Computed values

[SevenNet-0 (machine-learned potential)] ordered Ge0.5Si0.5O2 (space group P2_1): formation energy from the elements = -2.23 eV per atom
[PET-OMat-S (machine-learned potential)] Br1 N1 Nb1 (space group Cmmm): bulk modulus K = 116 GPa
[SevenNet-0 (machine-learned potential)] orthorhombic indium monosulfide (space group Pnnm), [100], [001] shear strain component = +3% (remark: doubtful: it relaxed to a cell whose proportions differ from the given one's by over 8%): E(ε) − E(0) = 0.732 meV per atom, σ_shear = 0.312 GPa
[PET-OMAD-S+D3(BJ) (machine-learned potential)] Al1 As2 Ga2 P1 (space group I-4m2), +1.5% uniaxial deformation along [100], cell otherwise fixed: E(ε) − E(0) = 2.027 meV per atom, uniaxial tensile stress (negative in compression) = 2.000 GPa
[PBEsol] LaBiFe2O6 (space group R3), no spin: density of states within about 0.2 eV of the Fermi energy = 1.289 states/eV per atom, energy difference E − E(FM start) = 432.6 meV per Fe atom
[rVV10] Pb4 S2 Se1 Te1 (space group Pm): reciprocal of the direction-averaged inverse hole effective mass = 0.221 m0, polycrystalline shear modulus in the Voigt-Reuss-Hill approximation = 16.37 GPa, polycrystalline Young's modulus (Hill) = 42.83 GPa, Poisson's ratio ν_H in the Hill approximation = 0.308
[PBEsol] C4 Fe1 Zn3 (space group Immm), pressure: 8 GPa: maximum first-shell bond length around zinc = 2.801 Å, ΔV/V = -4.407 %
[PBEsol] barium disilicide (BaSi2) (space group P6/mmm), pressure: 1.5 GPa: volume = 23.6 A^3/atom; vs lab value: BaSi2 (P6/mmm) at ambient pressure: volume = 26.87 Å³/atom (diffraction)